Computed values

Within PBEsol, tetragonal TaNaO3 is found to have a formation energy from the elements of -2.72 eV/atom. Experimentally, TaNaO3 (orthorhombic perovskite, Pnma) has a formation enthalpy of -1378 kJ/mol (powder, 298 K, oxide melt solution calorimetry with thermochemical cycle).
baddeleyite TiO2 (at 16 gigapascals) was studied in LDA, where its electron band mass equals 1.40 m_e. Experiment gives TiO2 (anatase, I41/amd) at ambient pressure an electron mass of 1 m_e (single crystal).
Within HSE06@PBE, a freestanding sheet of BiSbI6 is found to have a computed Eg of 2.94 eV.
Within GFN1-xTB (tight binding), WMoSe4 [P-6m2] (remark: doubtful) is found to have an electron band mass of 1.06 m_e.
CrNi3 [R-3m] (-2.4% biaxial strain in the (0001) plane) was studied in PBE, where its lattice parameter along the a axis equals 2.430 Å, its lattice constant c equals 24.97 Å, its mass per unit volume equals 8.898 g/cm^3, its mean nearest-neighbour distance equals 2.430 Å, its shortest Ni–neighbor distance in the first coordination shell equals 2.430 Å and its d_max from Ni to its first coordination shell equals 2.518 Å.
HfTiGe2Si2 [C2, no. 5] was studied in PBEsol, where its density of states within about 0.2 eV of the Fermi energy equals 0.344 states/eV per atom.
MgSnO2 [P4mm] was studied in PBE+D3(BJ), where its formation energy from the elements equals -1.81 eV/atom.
Within PET-MAD-S 1.6 (machine-learned potential), Mo2N [P6_3/mmc, no. 194] is found to have an average volume per atom of 11.9 Å3/atom. In the lab, Mo2N (I41/amd) shows a volume of 11.76 Å³/atom (diffraction).
Within PBEsol, Ni2Ge [Pnma] is found to have a density of states within about 0.4 eV of the Fermi energy of 0.491 states/eV per atom.
A freestanding sheet of MoTe2 was studied in LDA, where its computed Eg equals 1.21 eV.
Within PET-OMat-S (machine-learned potential), Al3AsSb2 [I-4m2, no. 119] (remark: without LO-TO splitting) is found to have a highest optical phonon frequency at Γ of 343 cm^-1.
Within PBE, B2NSb [Cm, no. 8] is found to have a density of states within about 0.2 eV of the Fermi energy of 0.266 states/eV per atom and a Fermi-surface average of vF of 6.778 10⁵ m/s.
Within HSE06, GaBP2 [P-6m2, no. 187] is found to have a computed Eg of 1.46 eV.
Within r2SCAN, SrTiO3 [Amm2] (remark: doubtful: it includes the strain energy of another functional's geometry) is found to have a ΔE (vs. P4mm phase) of -0.08 meV per atom.
Within PBEsol+SOC, Th2AsPTe2 [P-4m2, no. 115] (remark: doubtful: it includes the strain energy of another functional's geometry) is found to have a formation energy from the elements of -1.16 eV/atom.
Within PBE, LiCu3Ru2S6 [C2/m] is found to have a mass per unit volume of 4.246 g/cm^3, a mean nearest-neighbour distance of 2.230 Å, a lattice parameter along the a axis of 6.217 Å, a cell parameter along the b axis of 10.82 Å, a lattice constant c of 7.273 Å and an interaxial angle β in the conventional cell of 108.8 °.
chalcopyrite InCuSe2 [I-42d, no. 122] (uniaxially strained by +1.5% along [110]) was studied in PBE, where its computed Eg equals 0.00 eV. Experimentally, unstrained InCuSe2 (chalcopyrite, I-42d) has a band gap of 1.0 eV (direct).
CrMoN2 [P-3m1] (+1% biaxial strain in the (0001) plane) was studied in PW91, where its density of states within about 0.2 eV of the Fermi energy equals 0.663 states/eV per atom and its Fermi-surface average of vF equals 4.392 10⁵ m/s.
A freestanding sheet of GeSb2Te4 (lattice fixed to that of SnSb2Te4) was studied in HSE06@PBE, where its ionization potential equals 5.26 eV.
GaAl3S6 [R3] (+0.8% biaxial strain in the (0001) plane) was studied in PBE, where its softest optical mode frequency at q = 0 (negative if unstable) equals 107.0 cm^-1, its average ε∞ equals 8.079, its zero-frequency electronic refractive index (directional average) equals 2.842 and its extraordinary minus ordinary refractive index equals 0.034.
IrTaO4 [P2_1/c, no. 14] (at 5 gigapascals) was studied in PBEsol, where its average volume per atom equals 10.0 Å3/atom.
Within HSE06, LiFeHf2O6 [Amm2] (remark: not the ground state) is found to have a computed Eg of 2.58 eV.
K2CuCl4 [P4/mmm] was studied in optB88-vdW (remark: not the ground state), where its largest atomic spin magnetic moment equals 0.435 Bohr magnetons.
Within SCAN, LuVO4 [P21] (on the lattice of LuNbO4) (remark: doubtful) is found to have a mh* (harmonic average over directions) of 2.140 m_e.